{"formula": "Zn₅MgO₆", "sg": "P3m1, #156", "case": "N_O (site 2 of 6), 1 in 18", "xc": "SevenNet-l3i5 (machine-learned potential)", "substitutional energy [eV]": 4.16}
{"formula": "HfSnTe3S", "sg": "Pm", "xc": "DFT (LDA)", "remark": "doubtful", "DOS within ~0.2 eV of EF [states/eV per atom]": 0.296}
{"formula": "elemental iron(001) surface", "sg": "Fm3̄m, #225", "case": "8.5 Å film", "xc": "DFT-r2SCAN", "remark": "doubtful", "electron work function [eV]": 4.96, "measured": "Fe (bcc, Im-3m): work function 4.68 eV (single crystal, (001) face)"}
{"formula": "rutile stannic oxide(100) surface", "sg": "P4₂/mnm, #136", "case": "12.0 Å film", "xc": "PW91", "theoretical energy band gap [eV]": 0.89, "measured": "SnO2 (P42/mnm): band gap 3.6 eV (n-type)"}
{"formula": "ordered Mg₀.₂₅Zn₀.₇₅O", "sg": "I4̄2m, #121", "case": "In_Zn (site 2 of 2), 1 in 12", "xc": "DFT-PBE", "substitutional energy [eV]": 0.89}
{"formula": "AuI", "sg": "P42/ncm", "xc": "PET-OMAD-S+D3(BJ) (machine-learned potential)", "volume [Å3/atom]": 27.8, "measured": "volume 32.48 Å³/atom (diffraction)"}
{"formula": "B27 titanium monosilicide(010) surface", "case": "10.9 Å film", "xc": "DFT-PBE", "electron work function [eV]": 3.92}
{"formula": "2H-Si₀.₅Ge₀.₅(101̄0) surface", "case": "3.4 Å film, hydrogen-capped", "xc": "PBE0@PBE", "theoretical smallest valence-to-conduction band gap at the same k-point [eV]": 2.966}
{"formula": "In3GaN4", "sg": "P-43m", "xc": "PET-OMat-S+D3(BJ) (machine-learned potential)", "enthalpy of formation [eV per atom]": -0.16}
{"formula": "GeSiO4", "sg": "C2221", "case": "(110) surface, 10.0 Å film", "xc": "PBE0@PBE", "E_vac − E_CBM [eV]": 3.29}
{"formula": "PbYPS(110) surface", "sg": "P4/mmm, #123", "case": "11.5 Å film", "xc": "optB88-vdW", "remark": "doubtful", "DOS within ~0.2 eV of EF [states/eV per atom]": 0.092}
{"formula": "cuprous nitride", "sg": "Pm3̄m, #221", "case": "P_N, 1 in 8", "xc": "PET-OMAD-S (machine-learned potential)", "substitutional energy [eV]": 0.36}
{"formula": "VHf₃O₈", "sg": "Cm, #8", "xc": "DFT-r2SCAN", "average distance from Hf to its 5 nearest neighbors [Å]": 2.045}
{"formula": "zinc-blende AlAs", "sg": "F-43m", "case": "(110) surface, 4.1 Å film", "xc": "DFT-HSE06", "theoretical energy band gap [eV]": 2.66, "measured": "bulk AlAs (F-43m): band gap 2.16 eV"}
{"formula": "B20 rhodium monogermanide(001) surface", "case": "4.9 Å film", "xc": "DFT-PBE", "electron work function [eV]": 4.47}
{"formula": "half-Heusler yttrium platinum bismuth", "case": "neutral v_Y, 24-atom cell, from the pure elements", "xc": "DFT-r2SCAN", "remark": "doubtful", "formation enthalpy [eV]": 4.44}